Computed values

DFT (PBE) gives trigonal PbCd5SeTe5 [P3m1, #156] an average volume per atom of 37 Å^3/atom.
DFT (PBE) gives rhombohedral MoSn3S8 [R-3m, #166] (biaxially strained by -3.6% in the (11-20) plane) a net spin moment of 0.2 Bohr magnetons per atom.
PET-OMAD-S (machine-learned potential) predicts that orthorhombic TaNb2P3 [Fdd2, #43] (biaxially strained by +0.75% in the (001) plane) has an average volume per atom of 16 Å^3/atom.
PBE+rVV10L predicts that orthorhombic VCr3C4 [Pmmm, #47] has a net spin moment of 0.4 Bohr magnetons per atom.
DFT (PBE) predicts that tetragonal Nb2O5 [I4/mmm, #139] has an average volume per atom of 19 Å^3/atom. When Nb2O5 (C2/c) is measured, the volume is 11.91 Å³/atom (diffraction).
DFT (PBEsol) predicts that orthorhombic ordered Zr0.25Ti0.75Si [Pmm2, #25] has a density of states N(E) averaged over approximately EF ± 0.2 eV of 0.496 states/eV per atom.
revTPSS gives tetragonal PbSnTi2O6 [P4/mmm, #123] a computed band-gap energy of 1.2 eV.
DFT (PBEsol) predicts that orthorhombic ordered Hf0.25Zr0.75O2 [Amm2, #38] (biaxially strained by -1.5% in the (001) plane) has a strain energy Es of 9.664 meV atom⁻¹ and a mean in-plane normal stress in the tension-positive convention of -9.138 GPa.
DFT (PBE) predicts that trigonal HfNb2V3N6 [P3m1, #156] (under uniaxial strain of +2% in the [11-20] direction, other dimensions fixed) has a density of states N(E) averaged over approximately EF ± 0.4 eV of 0.416 states/eV per atom, a strain energy Es of 6.151 meV atom⁻¹ and a uniaxial normal stress (compression negative) of 10.23 GPa.
SevenNet-0 (machine-learned potential) gives tetragonal MgGd2Ge2 [P4/mbm, #127] (biaxially strained by +1% in the (100) plane) an average volume per atom of 23 Å^3/atom. As measured, unstrained MgGd2Ge2 (P4/mbm) has a volume of 22.77 Å³/atom (diffraction).
PBE+D3(BJ) predicts that hexagonal TiS2 [P6_3/mmc, #194] has an average volume per atom of 18 Å^3/atom. Experiment gives TiS2 (C2/m) a volume of 39.12 Å³/atom (diffraction).
MACE-MPA-0 (machine-learned potential) predicts that trigonal ScAlBN3 [P3m1, #156] has a frequency of the lowest Γ-point optical mode (negative values denote imaginary frequencies) of 57.43 1/cm.
DFT (PBE) predicts that Ba2ZrTiO6 [P4mm] (started as Cm) (remark: without LO-TO splitting) has a highest phonon wavenumber at q = 0 (without LO–TO splitting) of 725 1/cm.
DFT-LDA gives cubic GaP a computed band-gap energy of 1.4 eV. As measured, it has a band gap of 2.26 eV (approximate).
MACE-MPA-0 (machine-learned potential) gives orthorhombic ordered Ta0.5Nb0.5P [Imm2, #44] (ε_[010] = +0.5%, uniaxial) (remark: without LO-TO splitting) a highest phonon wavenumber at q = 0 (without LO–TO splitting) of 307 1/cm.
HSE06@PBE predicts that hexagonal GaB5N3P3 [P-6m2, #187] (pressure: 0.5 GPa) has a computed band-gap energy of 0.9 eV.